Cs₅AsS₄F₂ (Amm2, No. 38) | r2SCAN+rVV10 | bulk modulus B0: 14 GPa
Ba₄Mn₃O₁₀ (Cmce, No. 64) | r2SCAN+U | mean atomic volume: 14.1 Å³/atom
Zr₂V₂C₃ (R-3m, No. 166) | r²SCAN | mean atomic volume: 12.3 Å³/atom
ilmenite-type MgGeO₃ (R-3, No. 148) | HSE06 | HSE06 bulk modulus: 188.6 GPa | G_HSE06: 106 GPa | HSE06 Young's modulus: 269 GPa [experiment: bulk modulus 180 GPa (single crystal, high-pressure single-crystal X-ray diffraction)]
ordered Mg₀.₅Zn₀.₅O (11-20) surface (P3m1, No. 156) | r²SCAN | ionization potential (IP): 5.83 eV
Ba₃CrO₅ (I4/mcm, No. 140) | HSE06 | theoretical smallest direct gap: 3.24 eV
AgGaTeSe (I2₁2₁2₁, No. 24) | the RPA on the volume (on r2SCAN's orbitals) | equilibrium volume V0 within the random phase approximation (RPA): 27.30 Å³/atom
HgAsP (I2₁2₁2₁, No. 24) | the RPA on formation and cohesion (on r2SCAN's orbitals) | cohesive energy in the random-phase approximation: 2.11 eV atom⁻¹
ScNiH₃ (Cmcm, No. 63) | r²SCAN | theoretical band-gap energy: 0.00 eV
Na₃Ca₃AlAs₄ (P6₃mc, No. 186) | r²SCAN | mean atomic volume: 25.0 Å³/atom [experiment: volume 25.07 Å³/atom (diffraction)]
Sr₃Ni₂O₅ (Cmcm, No. 63), nonmagnetic calculation | r²SCAN | E_f: -2.26 eV atom⁻¹
FeNiPt₆ (113) surface (P4/mmm, No. 123) | r²SCAN | specific surface energy: 2.01 J/m2
CaBeSi₂Sb₄ (I-4, No. 82) | diffusion Monte Carlo on cohesion (with LDA's fixed nodes) | atomisation energy per atom calculated with diffusion QMC: 3.10 eV atom⁻¹
rock-salt KCl (Fm-3m, No. 225) | AFQMC on cohesion (against r2SCAN) | cohesive energy correction ΔE_coh from AFQMC: 0.07 eV atom⁻¹
ZnSiAsP (I212121) | r2SCAN+rVV10 | mean atomic volume: 20.0 Å³/atom
LaGdO₂ (R-3m, No. 166) | r2SCAN+rVV10 | mean atomic volume: 15.7 Å³/atom